With r2SCAN, we obtain for Ga2Ni3Sc [P63/mmc] (-3% [0001] uniaxial strain) a density of states within about 0.4 eV of the Fermi energy of 0.461 states/eV per atom, a total energy per atom referenced to zero strain of 6.438 meV atom⁻¹ and a uniaxial stress (tension positive) of -5.379 GPa.
With r2SCAN+D3(BJ), we obtain for HfSHCl [R3m] an electron effective mass m* of 0.83 m_0.
Calculations on PtSnZrS6 [P3m1] (biaxially strained by +0.5% in the (0001) plane) with PET-MAD-S 1.6+D3(BJ) (machine-learned potential) yield a mean atomic volume of 21 A^3/atom.
Calculations on CaAsO3 [R-3] with PBEsol (remark: without LO-TO splitting) yield a highest optical phonon frequency at Γ of 633 cm⁻¹.
Experimentally, HgCu2SiTe4 (stannite, I-42m) at ambient pressure has a = 6.092, c = 11.831 Å (300 K) and a density of 6.551 g/cm³ (300 K, X-ray). With HSE06, we obtain for stannite HgCu2SiTe4 [I-42m] (pressure: 2 GPa) a lattice parameter along the a axis of 6.081 Å, a unit cell dimension c of 11.77 Å, a mass per unit volume of 6.609 g/cm^3, a mean nearest-neighbour distance of 2.564 Å, a min. Te–1NN distance of 2.517 Å and a largest Te–ligand distance in the first coordination shell of 2.813 Å.
Calculations on CuMnYSb2 [I-4m2] with WC (remark: not the ground state) yield a density of states within about 0.2 eV of the Fermi energy of 0.756 states/eV per atom, a spin polarisation in the vicinity of the Fermi level of -48.93 %, a maximum spin magnetic moment on a single atom of 3.116 μ_B, a magnetocrystalline anisotropy energy (MAE, easy axis positive) of -0.167 meV atom⁻¹, a MCA energy density (+ easy axis, − easy plane) of -1.293 MJ/m³ and a mL (most magnetic element) of 0.042 μ_B.
Calculations on Al2MoTi3 [Cmmm] with PBEsol yield an E_f of -0.4 eV atom⁻¹.
With mBEEF, we obtain for Al4CuRu2 [R-3m] (remark: doubtful: it includes the strain energy of another functional's geometry) an E_f of -0.6 eV atom⁻¹.
As measured, Fe0.5Ni0.5 (alloy, Fm-3m) has a saturation moment per atom of 1.56 μB (single crystal, 300 K, disordered, volume magnetization). Calculations on L10 FeNi [P4/mmm] with LDA+SOC (remark: not the ground state) yield a net magnetic moment μ of 0.0 Bohr magnetons per atom.
In the lab, CuGe2P3 (phase not stated) shows a density of 4.318 g/cm³. With r2SCAN, we obtain for CuGe2P3 [Cc] a lattice parameter along the a axis of 6.533 Å, a unit-cell parameter b of 11.34 Å, a unit cell dimension c of 6.549 Å, a mass per unit volume of 4.373 g/cm^3, a mean nearest-neighbour distance of 2.268 Å and a conventional-cell β of 109.2 °.
Calculations on C5H4N2O2 [P21/m] (pressure: 4 GPa) with PET-OMAD-S+D3(BJ) (machine-learned potential) yield a lowest Γ-point phonon frequency excluding acoustic modes (imaginary reported as negative) of 57.84 cm⁻¹.
Calculations on Nb3TiS4Se4 [P3m1] with r2SCAN+D3(BJ)-ATM yield a mean atomic volume of 21 A^3/atom.
With r2SCAN+SOC, we obtain for Pd8PtLa3 [R-3m] a mean atomic volume of 19 A^3/atom.
With r2SCAN, we obtain for V5Se4 [I4/m] (+3% [100] uniaxial strain) a unit cell dimension c of 3.323 Å, a mass per unit volume of 6.534 g/cm^3, a mean nearest-neighbour distance of 2.498 Å, a min. Se–1NN distance of 2.467 Å, a largest Se–ligand distance in the first coordination shell of 2.665 Å and an average strain perpendicular to the loading direction of -0.977 %.
Calculations on SiC [P-4m2] (biaxially strained by -1% in the (001) plane) with PBEsol yield a density of states within about 0.2 eV of the Fermi energy of 0.217 states/eV per atom.
Calculations on Sn3CdSe2Te2 [R3m] with r2SCAN yield a mean atomic volume of 29 A^3/atom.
With r2SCAN, we obtain for HfPdCdAl [F-43m] a mean atomic volume of 18 A^3/atom.
Calculations on NiCo2Fe5 [P42/mmc] with MEAM (force field) yield a vt (polycrystal) of 2.943 km/s and a θD from the mean sound velocity of 434.6 K.
With r2SCAN, we obtain for PbSi3C2Ge2 [P-4m2] a mass per unit volume of 5.699 g/cm^3, a mean nearest-neighbour distance of 2.184 Å, a lattice parameter along the a axis of 3.120 Å, a unit cell dimension c of 13.79 Å and an average distance from the Pb site to its 8 nearest neighbors of 3.194 Å.
With HSE03, we obtain for WMoCr2C2 [Pm] a calculated energy gap of 0.0 eV.
Calculations on Mo3Al2 [P4/mbm] with SOGGA11 yield a reflectance (589 nm) of 50.40 %, a n(589 nm) of 4.162, an extinction coefficient k at 589 nm of 2.630, a n(193 nm) of 1.636 and an extinction coefficient k at 193 nm of 1.600.
With EAM (force field), we obtain for Cu7Pt2 [P-31m] an elastic stiffness c44 of 42.39 GPa, a νH of 0.346, a polycrystalline longitudinal elastic wave velocity vl of 4.017 km/s, a vt (polycrystal) of 1.948 km/s and a θD from the mean sound velocity of 285.1 K.
Calculations on Zn3Hg4Se2Te5 [R3m] with PBEsol yield an E_f of -0.3 eV atom⁻¹.
Calculations on AlTlCu2Se4 [Ama2] with MACE-MPA-0 (machine-learned potential) yield a shear modulus (VRH average) of 16.60 GPa, a VRH-averaged elastic modulus E of 44.57 GPa, an ω_max(Γ) of the simulation cell of 317.4 cm⁻¹, a ΔE relative to the I-42m configuration of 26.13 meV atom⁻¹, a νH of 0.342 and a polycrystalline longitudinal elastic wave velocity vl of 3.475 km/s.
Calculations on ZrSO [Pnma] with rVV10 yield a hole conductivity effective mass (directional harmonic mean) of 0.825 m_0, a shear modulus (VRH average) of 43.71 GPa, a VRH-averaged elastic modulus E of 115.1 GPa and a νH of 0.316.
In experiments on C14H12F12I2N2 (P-1) at ambient pressure, the volume is 12.08 Å³/atom (90 K, diffraction). Calculations on C14H12F12I2N2 [P-1] (pressure: 4 GPa) with HSE06+D3(BJ) yield a mean atomic volume of 10 A^3/atom.
With r2SCAN, we obtain for GaCdPd10As2 [Pmmm] (biaxially strained by +0.5% in the (100) plane) a density of states within about 0.4 eV of the Fermi energy of 0.295 states/eV per atom, a total energy per atom referenced to zero strain of 0.438 meV atom⁻¹ and an average in-plane stress (σxx + σyy)/2 (tensile > 0) of 0.900 GPa.
Calculations on Nb3Ta8 [C2/m] (pressure: 4.5 GPa) with r2SCAN yield a largest Nb–ligand distance in the first coordination shell of 2.850 Å and a volume change of -2.178 %.
Calculations on Nb2PtNi3 [Pmm2] with PET-OMat-S (machine-learned potential) yield a lowest Γ-point phonon frequency excluding acoustic modes (imaginary reported as negative) of 84.51 cm⁻¹.
Measurements on MnGe (P213) find a saturation moment per atom of 0.95 μB (B20, in a saturating field, 5 K, approximate; field-induced technical saturation above about 13 T, helimagnet, magnetization curves). With AM05, we obtain for MnGe [P213] a net magnetic moment μ of 0.9 Bohr magnetons per atom.
Calculations on Lu3Si [Pm-3m] with LAK yield a density of states within about 0.4 eV of the Fermi energy of 1.017 states/eV per atom.
Calculations on GaFeRbF6 [P312] (shear strain of +1.2% between the [0001] and [1-100] directions) with LDA+U yield a net magnetic moment μ of 0.4 Bohr magnetons per atom.